Compound; Space group; Case; Theory; Remark; Result; expt.
CoCu2; P-3m1; +1.5% biaxial strain in the (0001) plane; GGA-PBEsol; -; "a 2.515 Å; c-axis length 6.147 Å; density 9.174 g/cm^3; average nearest-neighbor distance ⟨dNN⟩ 2.502 Å; smallest first-neighbour distance of copper 2.502 Å; longest Cu–neighbour distance in the first coordination sphere 2.529 Å"; -
Hf2PtS2Se4; Cm; -2% uniaxial strain along [001]; r2SCAN+D3(BJ); -; "a 13.95 Å; unit cell dimension b 3.684 Å; c-axis length 8.439 Å; density 7.452 g/cm^3; average nearest-neighbor distance ⟨dNN⟩ 2.511 Å; smallest first-neighbour distance of selenium 2.516 Å"; -
La2DyAg; #139; -; GGA-PBEsol; -; "a 5.217 Å; c-axis length 17.11 Å; density 7.816 g/cm^3; average nearest-neighbor distance ⟨dNN⟩ 3.240 Å"; -
Ta2WMoN4; #156; -; r²SCAN; -; "a 2.884 Å; c-axis length 11.62 Å; density 13.84 g/cm^3; average nearest-neighbor distance ⟨dNN⟩ 2.179 Å; smallest first-neighbour distance of molybdenum 2.192 Å; longest Mo–neighbour distance in the first coordination sphere 2.280 Å"; -
Hf2Ti2In; #47; (001) biaxial strain, ε = +1%; r²SCAN; -; "a 3.239 Å; unit cell dimension b 4.098 Å; c-axis length 15.32 Å; density 9.271 g/cm^3; average nearest-neighbor distance ⟨dNN⟩ 2.957 Å; smallest first-neighbour distance of hafnium 2.942 Å"; -
SiI3F; #62; 4.5 GPa; r2SCAN+D3(BJ); -; "a 8.512 Å; unit cell dimension b 10.41 Å; c-axis length 6.599 Å; density 4.862 g/cm^3; average nearest-neighbor distance ⟨dNN⟩ 2.072 Å"; -
Cd2SeTe; #156; -; HSE; -; "a 4.492 Å; c-axis length 29.38 Å; density 5.580 g/cm^3; average nearest-neighbor distance ⟨dNN⟩ 2.715 Å; smallest first-neighbour distance of selenium 2.663 Å; longest Se–neighbour distance in the first coordination sphere 2.710 Å"; -
WMo3Se3Te5; P3m1; -; rev-vdW-DF2; -; "a 3.448 Å; c-axis length 27.38 Å; density 7.935 g/cm^3; average nearest-neighbor distance ⟨dNN⟩ 2.643 Å; smallest first-neighbour distance of tungsten 2.723 Å; longest W–neighbour distance in the first coordination sphere 2.724 Å"; -
C10H6Cl2AuI4N2; P-1; -1% biaxial strain in the (001) plane; r2SCAN+D3(BJ); -; "a 6.647 Å; unit cell dimension b 8.502 Å; c-axis length 8.911 Å; density 3.492 g/cm^3; average nearest-neighbor distance ⟨dNN⟩ 1.465 Å; smallest first-neighbour distance of hydrogen 1.080 Å"; -
VFe2Pt2; C2/m; +2% uniaxial strain along [010]; GGA-PBEsol; doubtful; "a 8.262 Å; unit cell dimension b 3.803 Å; c-axis length 5.888 Å; density 13.91 g/cm^3; average nearest-neighbor distance ⟨dNN⟩ 2.602 Å; smallest first-neighbour distance of iron 2.599 Å"; -
Si7C3; #8; -; r²SCAN; -; "a 11.31 Å; unit cell dimension b 3.308 Å; c-axis length 8.525 Å; density 2.784 g/cm^3; average nearest-neighbor distance ⟨dNN⟩ 1.942 Å; conventional-cell β 119.5 degrees"; -
FePt5; #65; FM; GGA-PBEsol; -; "a 3.861 Å; unit cell dimension b 11.61 Å; c-axis length 3.895 Å; density 19.61 g/cm^3; average nearest-neighbor distance ⟨dNN⟩ 2.694 Å"; -
CuInI4; #12; -; r2SCAN+D3(BJ); -; "a 13.87 Å; unit cell dimension b 4.147 Å; c-axis length 7.101 Å; density 5.666 g/cm^3; average nearest-neighbor distance ⟨dNN⟩ 2.867 Å; conventional-cell β 99.98 degrees"; -
Al2Se5; #12; 4.5 GPa; r2SCAN+D3(BJ); -; "a 11.96 Å; unit cell dimension b 3.702 Å; c-axis length 8.450 Å; density 4.879 g/cm^3; average nearest-neighbor distance ⟨dNN⟩ 2.387 Å; smallest first-neighbour distance of aluminum 2.315 Å"; -
FeCo2Ni2; #160; -; GGA-PBEsol; -; "a 2.450 Å; c-axis length 30.39 Å; density 9.181 g/cm^3; average nearest-neighbor distance ⟨dNN⟩ 2.450 Å; smallest first-neighbour distance of iron 2.450 Å; longest Fe–neighbour distance in the first coordination sphere 2.499 Å"; -
pyrite PtN2; -; (111) biaxial strain, ε = -0.5%; HSE; -; "a 4.774 Å; density 13.62 g/cm^3; average nearest-neighbor distance ⟨dNN⟩ 1.629 Å; smallest first-neighbour distance of nitrogen 1.413 Å; longest N–neighbour distance in the first coordination sphere 1.415 Å; strain component in the direction normal to (111) 0.429 %"; unstrained PtN2 (Pa-3): a = 4.804 Å (synchrotron X-ray diffraction)
Sr3CdV4O12; #123; -; PBE+U; -; "a 5.599 Å; c-axis length 7.584 Å"; -
HfTiPt2S8; #10; -; rev-vdW-DF2; -; "a 8.003 Å; unit cell dimension b 3.550 Å; c-axis length 8.307 Å; density 6.144 g/cm^3; average nearest-neighbor distance ⟨dNN⟩ 2.433 Å; conventional-cell β 91.55 degrees"; -
SiF4; #15; (001) biaxial strain, ε = +1%; HSE06+D3; -; "a 9.094 Å; unit cell dimension b 4.469 Å; c-axis length 8.439 Å; density 2.263 g/cm^3; average nearest-neighbor distance ⟨dNN⟩ 1.564 Å; smallest first-neighbour distance of fluorine 1.564 Å"; unstrained SiF4 (phase not stated): density 2.133 g/cm³ (90 K)
YCr2Ga2; #139; -; GGA-PBEsol; -; "a 3.793 Å; c-axis length 11.69 Å; density 6.564 g/cm^3; average nearest-neighbor distance ⟨dNN⟩ 2.600 Å"; -
W4Te7S; #6; -; r2SCAN+D3(BJ); -; "a 6.165 Å; unit cell dimension b 3.454 Å; c-axis length 14.17 Å; density 9.142 g/cm^3; average nearest-neighbor distance ⟨dNN⟩ 2.688 Å; conventional-cell β 91.22 degrees"; -
ZrV2N; Cmmm; at 5 GPa; r²SCAN; -; "a 4.543 Å; unit cell dimension b 7.975 Å; c-axis length 2.881 Å; density 6.591 g/cm^3; average nearest-neighbor distance ⟨dNN⟩ 2.060 Å; smallest first-neighbour distance of zirconium 2.271 Å"; -
CuAuAl2Te4; #82; 2 GPa; HSE; -; "a 6.087 Å; c-axis length 11.98 Å; density 6.169 g/cm^3; average nearest-neighbor distance ⟨dNN⟩ 2.598 Å; average nearest-neighbor distance at the 4-coordinate Te site 2.623 Å"; -
InAl4As4Sb; I-4m2; +0.8% biaxial strain in the (001) plane; HSE; -; "a 4.174 Å; c-axis length 29.07 Å; density 4.224 g/cm^3; average nearest-neighbor distance ⟨dNN⟩ 2.516 Å; smallest first-neighbour distance of indium 2.623 Å; longest In–neighbour distance in the first coordination sphere 2.623 Å"; -